Calculated properties

Calculations on the (11-20) surface of Ca4Sb2Se (P-6m2) (12.4 Å film) with HSE06 yield an ionization potential of 3.88 eV.
Calculations on a (111)-oriented surface of alpha-Ge (16.4 Å film, hydrogen-capped) with r2SCAN yield an ionization potential of 4.53 eV.
With WC, we obtain for a (110)-oriented surface of zinc-blende GaP (7.8 Å film) an ionization potential of 5.39 eV. Experiment gives it an ionisation energy of 6.01 eV ((110) face).
With rSCAN, we obtain for a (11-20) film of AlN (about 11 Å thick, with In for the outermost Al) an ionization potential of 5.28 eV.
With AM05, we obtain for a (110)-oriented surface of Pb3SeTe2 (I4/mmm, #139) (6.3 Å film) an ionization potential of 4.39 eV.
Calculations on a (11-20)-oriented surface of ordered Hg0.5Zn0.5Se0.5Te0.5 (R3m, #160) (4.3 Å film) with r2SCAN yield an ionization potential of 5.63 eV.
Calculations on a (001)-oriented surface of ferruccite (NaBF4) (Cmcm, #63) (3.4 Å film) with r2SCAN yield an ionization potential of 9.62 eV.
Calculations on a (110)-oriented surface of B3 AlSb (4.4 Å film) with r2SCAN+rVV10 yield an ionization potential of 5.36 eV. Experimentally, it has an ionisation energy of 5.22 eV ((110) face).
With PBE+D3(BJ), we obtain for a 2D form of ordered GaTe0.5Se0.5 (P3m1, #156) (1 layer) (remark: doubtful) an ionization potential of 5.44 eV.
Calculations on a film with its surfaces parallel to the (010) planes of SiO2 (about 9 Å thick, with S for the outermost O) with PBE yield an ionization potential of 6.06 eV.
With PBE, we obtain for a (010)-oriented surface of GaAl2As3 (Imm2, #44) (12.2 Å film) an ionization potential of 5.16 eV.
Calculations on a (110)-oriented surface of ordered Sn0.5Si0.5O2 (I4_1/amd, #141) (7.0 Å film) with PBEsol yield an ionization potential of 7.89 eV.
Calculations on the (11-20) surface of GeSi2 (P3m1) (3.9 Å film, hydrogen-capped) with r2SCAN+rVV10 yield an ionization potential of 5.16 eV.
With revTPSS, we obtain for the (11-20) surface of Li4SSe (R-3m) (8.3 Å film) an ionization potential of 5.32 eV.
With PBEsol, we obtain for the (11-20) surface of Al3N2As (P3m1) (4.9 Å film) an ionization potential of 4.66 eV.
Calculations on the (001) surface of TiO2-II (Pbcn) (9.8 Å film) with LDA+U yield an ionization potential of 7.06 eV. Experimentally, TiO2 (P42/mnm) has an ionisation energy of 7.36 eV (single crystal, (001) face, photoelectron spectroscopy).
Calculations on a (11-20)-oriented surface of Al2CTe (R3m, #160) (5.4 Å film) with PBEsol yield an ionization potential of 4.39 eV.
Calculations on a (11-20)-oriented surface of SnCdP2 (P3m1, #156) (4.1 Å film) with PBEsol yield an ionization potential of 5.57 eV.
With LDA, we obtain for a (010)-oriented surface of ordered In0.25Ga0.75As0.25P0.25Sb0.5 (Cm, #8) (8.4 Å film) an ionization potential of 4.93 eV.
With r2SCAN, we obtain for a (110)-oriented surface of WSiO4 (I4_1md, #109) (8.7 Å film) an ionization potential of 4.91 eV.
With HSE06@PBE, we obtain for a 2D form of ordered InSe0.5S0.5 (R3m, #160) (1 layer) (remark: doubtful) an ionization potential of 6.80 eV.
With HSE06@PBE, we obtain for the (001) surface of BiSeCl (Pnma) (7.8 Å film) an ionization potential of 6.52 eV.
With PBE+D3(BJ), we obtain for a 2D form of BiSbSe3 (R3m, #160) (3 layers) (remark: doubtful) an ionization potential of 5.26 eV.
With PBE, we obtain for a (10-10)-oriented surface of wurtzite CdS (P6_3mc, #186) (7.3 Å film) an ionization potential of 5.96 eV. As measured, CdS (P63mc) has an ionisation energy of 7.21 eV.
With HSE06@PBE, we obtain for the (100) surface of ZrO2 (P42/nmc) (9.0 Å film) an ionization potential of 6.25 eV.
With LDA, we obtain for a (11-20)-oriented surface of BiNaTe2 (R3m, #160) (10.5 Å film) an ionization potential of 5.16 eV.
With rev-vdW-DF2, we obtain for a 2D form of ordered Sn0.375Ge0.625S0.375Se0.625 (Pm, #6) (2 layers) (remark: doubtful) an ionization potential of 4.87 eV.
Calculations on a (110)-oriented surface of zinc-blende BiGa (4.6 Å film) with PBE+D3(BJ) yield an ionization potential of 4.43 eV.
Calculations on a (11-20)-oriented surface of R8 Si (7.0 Å film, hydrogen-capped) with r2SCAN yield an ionization potential of 4.99 eV.
With HSEsol, we obtain for the (100) surface of InGaAs2 (Pmn21) (6.2 Å film) an ionization potential of 5.44 eV.
With PBEsol, we obtain for a (11-20)-oriented surface of ordered Ga0.5Al0.5P0.5Sb0.5 (P3m1, #156) (4.1 Å film) an ionization potential of 5.47 eV.
With HSEsol, we obtain for the (100) surface of ZrGeO4 (I-4m2) (3.9 Å film) an ionization potential of 8.99 eV.